Computed values

r2SCAN meta-GGA gives Pd$_{2}$AuZn$_{6}$ in P$\bar{6}$2m, #189 a volume per atom of 14.7 A^3/atom.
DFT (PBEsol) predicts that Ti$_{2}$VAu in P4$_{2}$/mmc, #131 has a C33 of 349.7 GPa, a C44 of 82.95 GPa, a Poisson's ratio (Hill) of 0.272, a longitudinal sound velocity v$_{l}$ (polycrystalline) of 5.611 km s⁻¹, a shear sound speed (polycrystalline) of 3.140 km s⁻¹ and a Θ$_{D}$ (elastic) of 419.8 K.
HSE06 hybrid DFT predicts that Hf4CO in P2/m has a formation enthalpy of -1.26 eV/atom.
rVV10 predicts that YBi3Se4F4 in P3m1 has a volume per atom of 22.6 A^3/atom.
r2SCAN+D3(BJ) predicts that TaNb2Te6H3 in Cm has a volume per atom of 20.4 A^3/atom.
EAM (force field) predicts that Zr$_{4}$Ta$_{4}$AgAu$_{3}$ in I4mm, #107 (remark: doubtful: it relaxed to a cell whose proportions differ from the given one's by over 8%; without LO-TO splitting) has a maximum zone-center phonon frequency (no LO-TO splitting) of 178 1/cm.
SevenNet-l3i5 (machine-learned potential) predicts that TiCu$_{5}$ in Cmmm, #65 has a volume per atom of 12.6 A^3/atom.
GFN1-xTB (tight binding) predicts that Bi$_{2}$Te$_{3}$ in R3m, #160 has a volume per atom of 30.1 A^3/atom. In experiments on Bi2Te3 (R-3m), the volume is 33.87 Å³/atom (diffraction).